At the DFT (PBE) level, ZrGeSi2N4O2 in P1 shows a hole effective mass (harmonic mean over directions) of 3.001 m0.

At the DFT (PBEsol) level, ZrSi2N4 in R3m (+2.4% isotropic strain within the (0001) plane) shows a calculated lowest direct band-gap energy E_dir of 2.361 eV.

At the DFT (PBE) level, a sheet of AgBr shows a calculated energy gap of 1.84 eV.

At the DFT (PBE) level, ordered Sn0.25Ge0.75Se0.75Te0.25 in Pm (+5.4% shear, axes [100] and [010]) shows a calculated energy gap of 0.19 eV.

At the r2SCAN+rVV10 level, TaWCrN3 in P3m1 shows an average DOS within approximately ±0.2 eV of the Fermi level of 0.424 states/eV per atom, a degree of spin polarisation around EF of 13.81 % and a maximum local spin moment of 2.066 Bohr magnetons.

In experiments on unstrained MnSi (cubic B20, P213), the saturation moment per atom is 0.2 μB (single crystal, SQUID magnetometry). At the DFT (PBEsol) level, B20 MnSi in P213 (uniaxial ε_[111] = +1.6%, ε⊥ = 0) shows a net magnetic moment μ of 0.47 μB per atom.

According to rigid-ion Morse (force field), ordered Ba0.5Sr0.5ZrO3 in Pmm2 (remark: doubtful; without LO-TO splitting) has a highest optical phonon frequency at Γ of 871 cm⁻¹.

According to SevenNet-l3i5 (machine-learned potential), PbGe2Se3 in Immm has a V/N of 25.3 A^3/atom.

According to DFT (PBEsol), Ti3MoCN3 in Amm2 has an E_f of -1.35 eV/atom.

At the DFT (PBE) level, Pb2ZrHfO6 in P4/mmm (remark: without LO-TO splitting) shows a highest optical phonon frequency at Γ of 726 cm⁻¹.

According to DFT (PBE), ordered Al0.5Ga1.5O3 in R3 (+2% isotropic strain within the (0001) plane) has an effective mass of electrons of 0.24 m0.

According to rVV10, delta′-NbN (+3% axial strain in the [0001] direction) (remark: without LO-TO splitting) has a highest optical phonon frequency at Γ of 596 cm⁻¹.

In experiments on Hf0.5Zr0.5O2 (alloy, Pca21), the static permittivity is 36 (10 nm film, 1 kHz, zero bias, oxygen-rich (10 s ozone dose), ferroelectric, small-signal capacitance). According to DFT (r2SCAN), ordered Hf0.5Zr0.5O2 in Pc ((010) plane strained biaxially by +1%, remaining dimensions unchanged) has a total (electronic + ionic) dielectric constant of 19.8.

According to HSE06@PBE, BiSbSeTe2 in Cm (-2.4% axial strain in the [100] direction) has a calculated lowest direct band-gap energy E_dir of 0.364 eV.

At the DFT (PBEsol) level, Sn4C9Si3 in P3m1 shows a V/N of 12.4 A^3/atom.

According to DFT (r2SCAN), NaBaNbBiO6 in F-43m has a V/N of 14.7 A^3/atom.

According to DFT-LDA, HfGe2SiO8 in Pmmm (+1.5% axial strain in the [001] direction) has a calculated energy gap of 1.27 eV.

At the PW91 level, a sheet of VHfS2Se2 shows a net magnetic moment μ of 0.19 μB per atom.

At the PET-MAD-S 1.6 (machine-learned potential) level, Pb3Sn2S2Se3 in R-3m (+1% isotropic strain within the (10-10) plane) shows a strain energy Es of 1.313 meV/atom and a half-trace of the in-plane stress tensor (compression negative) of 0.732 GPa.

According to PET-OMat-S (machine-learned potential), ordered MgCu2S1.5Te1.5 in P3m1 has a Voigt–Reuss–Hill shear modulus of 10.20 GPa, a Hill-averaged Young's modulus of 28.83 GPa, an elastic stiffness coefficient c11 of 67.36 GPa, an elastic stiffness coefficient c12 of 49.54 GPa, an elastic stiffness coefficient c13 of 43.42 GPa and an elastic stiffness coefficient c33 of 91.59 GPa.

At the DFT (PBE) level, M'-LuTaO4 in P2/c shows a calculated energy gap of 4.06 eV.

According to DFT (PBEsol), ordered Ba0.5Sr0.5NbO3 in P4/mmm ((001) plane strained biaxially by -2.25%, remaining dimensions unchanged) has a mean NN distance of 2.152 Å, a minimum first-shell distance around Nb of 1.980 Å and a distance from Nb to its farthest first-shell neighbor of 2.055 Å.

At the PET-MAD-S 1.6 (machine-learned potential) level, HfNbAlC in P-3m1 (P-3m1 ordering, 17% unlike pairs) shows a V/N of 15.4 A^3/atom.

At the DFT-LDA level, Mg2Pt3Zn in R-3m (remark: doubtful: it includes the strain energy of another functional's geometry) shows an E_f of -0.63 eV/atom.